Computed values

| crystal | symmetry | case | theory | result | experiment |
|---|---|---|---|---|---|
| ordered InGa₀.₅Al₀.₅O₃ | P-6m2 | - | GGA-PBEsol | unit-cell parameter a 3.293 Å; c-axis length 11.98 Å | - |
| CdNiTi2O6 | R3 | - | GGA-PBE | unit-cell parameter a 5.194 Å; c-axis length 14.34 Å | - |
| RuAu4 | R-3m | Pt substituting for Ru, under +1.5% of biaxial strain in the (0001) plane ({111} on the underlying cubic axes), 14.3% Pt | GGA-PBE | unit-cell parameter a 2.916 Å; c-axis length 35.37 Å; mean distance between the dopant and its 12 nearest neighbours 2.934 Å; ΔV/V (per-atom volumes) 0.203 % | - |
| MoCo2B4 | Immm | - | GGA-PBEsol | unit-cell parameter a 3.004 Å; unit-cell parameter b 3.028 Å; c-axis length 12.34 Å; mass per unit volume 7.605 g cm⁻³; mean nearest-neighbour distance 1.922 Å; separation of the closest pair of atoms 1.782 Å | a = 3.018, b = 3.079, c = 12.57 Å (diffraction, on the paper's own axes) |
| ordered CdS₀.₅Se₀.₂₅Te₀.₂₅ | Pm | - | r²SCAN | unit-cell parameter a 7.067 Å; unit-cell parameter b 4.327 Å; c-axis length 7.483 Å | - |
| beta-trigermanium tetranitride | - | bismuth substituting for germanium, on 1 of 12 sublattice sites | GGA-PBEsol | unit-cell parameter a 8.171 Å; c-axis length 3.136 Å; mean distance between the dopant and its 4 nearest neighbours 2.147 Å; ΔV/V (per-atom volumes) 3.724 % | - |
| YSc3AlN5 | Cm | Si substituting for N (next to 4 Sc and 2 Y), 1 in 15 | r²SCAN | unit-cell parameter a 10.68 Å; unit-cell parameter b 3.249 Å; c-axis length 8.052 Å; mean distance between the dopant and its 6 nearest neighbours 2.525 Å; ΔV/V (per-atom volumes) 5.254 % | - |
| Ga5P2As2Sb | Cm | Zn substituting for Ga (next to 3 P and 1 Sb), 1 in 15 | GGA-PBE | unit-cell parameter a 6.987 Å; unit-cell parameter b 4.037 Å; c-axis length 16.87 Å; mean distance between the dopant and its 4 nearest neighbours 2.490 Å; ΔV/V (per-atom volumes) -0.802 % | - |